Calculated properties

formula	symmetry	system	theory	remark	result	experiment
tetragonal GaRh₂YSi	P4/nmm	neutral Y vacancy (V_Y), supercell size: 30 atoms	DFT (PBEsol)	-	D(E) averaged from about 0.4 eV below to about 0.4 eV above E_F 0.495 states/eV per atom	-
CaCoGa4	Pmma	-	SevenNet-l3i5 (machine-learned potential)	-	Hill-averaged shear modulus G_H 21.95 GPa; Young's modulus (Voigt–Reuss–Hill average) 59.66 GPa; Poisson's ratio (Hill) 0.359; polycrystalline P-wave velocity 4.095 km s⁻¹; isotropic aggregate V_S 1.923 km s⁻¹; elastic-constant Debye temperature T_D 247.7 K	-
CaMgTe2O8	P-3m1	-	r2SCAN meta-GGA	-	volume 15.3 Å^3/atom	-
hexagonal RhLa₂Si₃	P6/mmm	-	r2SCAN meta-GGA	-	cell length a 8.292 Å; unit-cell parameter c 4.372 Å	-
tetragonal Al₅NiY	P4/mmm	-	optB88-vdW	-	D(E) averaged from about 0.4 eV below to about 0.4 eV above E_F 0.332 states/eV per atom	-
orthorhombic ordered Sc₀.₂Al₀.₈N	Immm	-	DFT (PBEsol)	-	hole effective mass (harmonic mean over directions) 0.498 m₀	-
orthorhombic ordered Ge₀.₂₅Si₀.₇₅	Pmmn	(0 0 1)-oriented surface, 10.9-Å-thick slab passivated with hydrogen	DFT-LDA	-	IP 4.94 eV	-
cubic RuNb₃	Pm3̄n	neutral Ru vacancy (V_Ru), 32-atom cell, Ru-rich growth conditions	PET-OMat-S (machine-learned potential)	-	defect formation enthalpy ΔH_f 3.23 eV	-
orthorhombic NaH₃Si₂O₆	Fdd2	-	r2SCAN meta-GGA	-	formation energy -2.18 eV/atom	-
trigonal AuPdV₂S₄	P3̄m1	In substitutional on vanadium (In_V), site fraction 1/8	HSE06 hybrid DFT	-	total spin magnetic moment of the cell 2.222 μB; largest atomic spin magnetic moment 1.746 μB	-
tetragonal InIr₄Sc₅	P4/mmm	(1 1 0)-oriented surface, 8.8 Å thick	vdW-DF2	doubtful: it includes the strain energy of another functional's geometry	E_surf 1.28 J/m²	-
tetragonal Ag₂Pd₅Sc	I4/mmm	(1 0 0)-oriented surface, 6.0 Å thick	r2SCAN meta-GGA	-	E_vac − E_F 4.42 eV	-
τ-MnAl	P4/mmm	Sc substituting for Al, 1 in 16	DFT (PBEsol)	-	D(E) averaged from about 0.4 eV below to about 0.4 eV above E_F 0.630 states/eV per atom; DOS spin polarization near E_F -42.50 %; total spin magnetic moment of the cell 35.55 μB; largest atomic spin magnetic moment 2.317 μB	-
NiAgCu3	R3m	-	r2SCAN meta-GGA	-	net spin moment 0.08 μB/atom	-
monoclinic CoNbHfSi₂	C2/m	(0 1 0)-oriented surface, 7.6 Å thick	r²SCAN+rVV10	doubtful: it includes the strain energy of another functional's geometry	E_surf 2.89 J/m²	-
Zn3SbI3	Pm	neutral Zn-on-Sb antisite, 28-atom cell	r2SCAN meta-GGA	doubtful: the moment doesn't fit the electron count, so bands are partly filled on this k-mesh	total spin magnetic moment of the cell 0.857 μB; largest atomic spin magnetic moment 0.082 μB	-
monoclinic InAg₈Au₂	C2/m	(0 0 1)-oriented surface, 12.5 Å thick	HISS	-	D(E) averaged from about 0.2 eV below to about 0.2 eV above E_F 0.229 states/eV per atom	-
triclinic ordered In₁.₅Al₁.₅N₂P	P1	neutral Al vacancy (V_Al) (site 2 of 3), 24-atom simulation cell, with respect to the elemental phases	HSE06 hybrid DFT	doubtful: it includes the strain energy of another functional's geometry	defect formation enthalpy ΔH_f 3.47 eV	-
CaAgSeCl	R-3m	Pb substituting for Ag, 1 in 8	GAM	-	calculated largest gap near E_F 1.819 eV; calculated gap between the highest occupied and lowest unoccupied levels 0.000 eV	-
tetragonal Rh₂Ir₃	I4/mmm	(1 1 0)-oriented surface, 3.8 Å thick	vdW-DF	-	E_vac − E_F 5.26 eV	-
hexagonal Zn₃CuSc₃Si₂	P6̄2m	-	SevenNet-l3i5 (machine-learned potential)	-	K_0 103 GPa	-
trigonal GeTe₂	P3̄m1	-	DFT-LDA	-	volume 26.7 Å^3/atom	-
monoclinic Hf₂N₂O	P2₁/m	(0 1 0)-oriented surface, 5.1 Å thick	DFT-LDA	-	calculated direct gap E_g,dir 1.098 eV	-
orthorhombic TiSiO₄	Cmmm	(0 1 0)-oriented surface, 9.4 Å thick	PET-OMAD-S (machine-learned potential)	-	E_surf 1.30 J/m²	-
monoclinic NbInO₄	C2/m	-	DFT (PBEsol)	-	volume 14.2 Å^3/atom	NbInO4 (P2/c): volume 11.96 Å³/atom (diffraction)
2H delafossite AlCuO₂	-	Ta substitutional on Cu (Ta_Cu), 12.5% Ta doping	r2SCAN meta-GGA	-	total spin magnetic moment of the cell 2 μB	-
monoclinic ordered Cd₀.₆Hg₀.₄Te	Cm	neutral Cd self-interstitial (Cdᵢ), supercell size: 30 atoms	r2SCAN meta-GGA	-	calculated largest gap near E_F 0.494 eV; calculated gap between the highest occupied and lowest unoccupied levels 0.494 eV	-
tetragonal HgLi₂SiSe₄	I4̄2m	(1 0 0)-oriented surface, 5.7 Å thick	HSE12	-	calculated band gap 2.43 eV	-
tetragonal GdSF	P4/nmm	Cl substitutional on S (Cl_S), site fraction 1/8	HSE06 hybrid DFT	doubtful	total spin magnetic moment of the cell 56.25 μB; largest atomic spin magnetic moment 6.877 μB	-
tetragonal Sr₂Ba₂P₂O	I4/mmm	-	DFT (PBEsol)	-	conduction-band effective mass 0.19 m₀	-
Ga₂Pd₂PtRh	-	(110) thin film, slab thickness of about 7 Å, indexed in the ordered cell, Ga atoms nearest the surface replaced with Al	HSE06 hybrid DFT	-	calculated band gap 0.00 eV	-
Sc3Ag3Te2Se4	C2/m	-	r2SCAN meta-GGA	-	K_0 63 GPa	-